Computed values

magnesium bismuthate [P321] was studied in HSE06, where its calculated min. direct gap equals 0.54 eV. In experiments on Bi2MgO6 (P42/mnm), the band gap is 1.8 eV (powder, optical band gap). Within HSE06, BaPbTe2 [Fd-3m] is found to have a calculated min. direct gap of 2.55 eV. Within HSE06, Sr2Bi3O6 [Amm2] is found to have a calculated min. direct gap of 1.87 eV, a calculated band gap with SOC of 1.77 eV, a density of 7.25 g cm⁻³ and an energy above the convex hull of competing phases of 24 meV atom⁻¹. Ca3SbBO3 [P6_3/mmc] was studied in HSE06, where its calculated min. direct gap equals 3.22 eV and its calculated band gap with SOC equals 2.72 eV. NiPt2P6 [Pbca] was studied in HSE06, where its calculated min. direct gap equals 0.85 eV and its calculated band gap with SOC equals 0.39 eV. Within HSE06, TbIrSe3 [Pnma] (remark: 4f levels left out) is found to have a calculated min. direct gap of 0.97 eV and a calculated band gap with SOC of 0.91 eV. Within HSE06, LiCaH3 [P6_3/mmc] is found to have a calculated min. direct gap of 4.07 eV. Within r²SCAN, holmium niobate [C2/c] (remark: 4f levels left out) is found to have a calculated min. direct gap of 4.31 eV. Experiment gives HoNbO4 (C2/c) a band gap of 4.93 eV (monoclinic fergusonite, powder, UV-vis diffuse reflectance). Within HSE06, NaSi3As3 [P6_3/m] is found to have a calculated min. direct gap of 1.61 eV. Within HSE06, GaAs3O6 [P31c] is found to have a calculated min. direct gap of 5.00 eV, a density of 3.13 g cm⁻³ and an energy above the convex hull of competing phases of 35 meV atom⁻¹. Within r2SCANh, ZnBeTe2 [I-42d] is found to have a calculated min. direct gap of 2.96 eV, a density of 5.39 g cm⁻³ and an energy above the convex hull of competing phases of 8 meV atom⁻¹. KBa2BiI2 [P4/mmm] was studied in HSE06, where its calculated min. direct gap equals 0.63 eV and its calculated band gap with SOC equals 0.08 eV. Cr3MoO6 [R3] was studied in r2SCAN+U, where its calculated min. direct gap equals 2.91 eV and its calculated band gap with SOC equals 2.31 eV. Ga3BN4 [Cc] was studied in HSE06, where its calculated min. direct gap equals 3.58 eV and its density equals 5.50 g cm⁻³. barium aluminum tantalate [P-3m1] was studied in HSE06, where its calculated min. direct gap equals 4.94 eV and its calculated band gap with SOC equals 4.92 eV. hexagonal lanthanum oxide was studied in HSE06, where its calculated min. direct gap equals 5.41 eV. In experiments on La2O3 (C-form, Ia-3), the optical gap is 5.6 eV (film, onset of strong absorption, UV absorption edge). Cu4SiP8 [I4_1/a] was studied in HSE06, where its calculated min. direct gap equals 2.09 eV, its density equals 4.12 g cm⁻³ and its energy above the convex hull of competing phases equals 2 meV atom⁻¹. Ba2(O2)(OH)2 [P2_1/c] was studied in HSE06, where its calculated min. direct gap equals 4.83 eV. Within HSE06, FeAl2SiN4 [Pmn2_1] is found to have a calculated min. direct gap of 3.41 eV. Be3ZnPo4 [P-43m] was studied in r²SCAN, where its calculated min. direct gap equals 1.53 eV. CsBaCa2SnSb [P4/nmm] was studied in r2SCAN+rVV10, where its calculated min. direct gap equals 0.60 eV. Within HSE06, Nd6Y6B5I49 [C2] (remark: 4f levels left out) is found to have a calculated min. direct gap of 3.44 eV. Within PBEsol, NaPd3P6 [C2/c] is found to have a calculated min. direct gap of 0.73 eV. Within HSE06, Ca3BiCuTi3O12 [P1] is found to have a calculated min. direct gap of 1.99 eV. YAlS3 [Pnma] was studied in r²SCAN, where its calculated min. direct gap equals 2.96 eV. Within r2SCAN+rVV10, CuAlBPN4 [I-4] is found to have a calculated min. direct gap of 3.15 eV. layered perovskite LiLaTiO4 was studied in HSE06, where its calculated min. direct gap equals 4.14 eV and its calculated band gap with SOC equals 4.02 eV. NaYBe13Se15 [P-6c2] was studied in HSE06, where its calculated min. direct gap equals 1.33 eV, its density equals 4.46 g cm⁻³ and its energy above the convex hull of competing phases equals 524 meV atom⁻¹. CaBe2N2 [I4/mcm] was studied in HSE06, where its calculated min. direct gap equals 3.79 eV. Within HSE06, Nd3Cu3Sb4 [I-43d] (remark: 4f levels left out) is found to have a calculated min. direct gap of 0.56 eV and a calculated band gap with SOC of 0.35 eV. Na2InGaSe4 [P2/m] was studied in HSE06, where its calculated min. direct gap equals 1.70 eV, its calculated band gap with SOC equals 1.69 eV, its density equals 4.64 g cm⁻³ and its energy above the convex hull of competing phases equals 50 meV atom⁻¹. Mg3CdTe3S [R3m] was studied in HSE06+D3, where its calculated min. direct gap equals 2.61 eV, its calculated band gap with SOC equals 2.36 eV, its density equals 4.22 g cm⁻³ and its energy above the convex hull of competing phases equals 114 meV atom⁻¹.